DFT results

At the MACE-MPA-0 (machine-learned potential) level, TaSiC$_2$ (space group P3m1, #156) shows a bulk modulus of 191 GPa.
According to PBE+D3, rhombohedral Sb (space group R-3m) has a volume of 31.4 Å³ per atom. Experiment gives it a volume of 29.99 Å³/atom (78 K, diffraction).
According to PBE+D3, AuLiBrI (space group P3m1, #156) has a formation energy of -0.85 eV per atom.
According to DFT-PBE, ordered Hf$_{0.75}$Ti$_{0.25}$O$_2$ (space group Amm2, #38) has a calculated smallest direct gap of 2.856 eV.
According to CHGNet 0.3.0 (machine-learned potential), half-Heusler MgNiBi (at p = 3 GPa) (remark: without LO-TO splitting) has a highest zone-center phonon frequency of 172 cm⁻¹.
At the MACE-MPA-0 (machine-learned potential) level, ordered Hg$_{0.25}$Zn$_{0.75}$S$_{0.75}$Se$_{0.25}$ (space group P3m1, #156) (+2% [1-100] uniaxial strain) shows an energy relative to the unstrained cell of 1.832 meV/atom and a uniaxial stress, positive in tension of 1.305 GPa.
According to DFT-r2SCAN, M'-YTaO4 (space group P2/c) (started as Pc) has a calculated smallest direct gap of 4.902 eV. Experiment gives YTaO4 (C2/c) an optical gap of 5.0 eV (single crystal, absorption edge from Tauc plots of polarized transmittance).
According to DFT-PBEsol, ordered InAs$_{0.5}$Sb$_{0.5}$ (space group C222, #21) has a density of states within about 0.2 eV of the Fermi level of 0.399 states/eV per atom.
According to DFT-r2SCAN, Cs$_2$MnP$_2$O$_7$ (space group Cc, #9) has a calculated gap between filled and empty bands at the mesh's k-points, which can be wider than the band gap (0 if under 0.1 eV) of 3.12 eV.
According to PET-OMAD-S+D3(BJ) (machine-learned potential), InGaAlP$_3$ (indium gallium aluminum phosphide) (space group Cc, #9) has a volume of 21.3 Å³ per atom.
At the DFT-PBEsol level, β-zirconium shows a volume of 21.8 Å³ per atom. In experiments on it, the volume is 23.72 Å³/atom (diffraction).
At the DFT-r2SCAN level, Ag (space group Fm-3m) shows a mean Fermi velocity of 14.63 10⁵ m/s.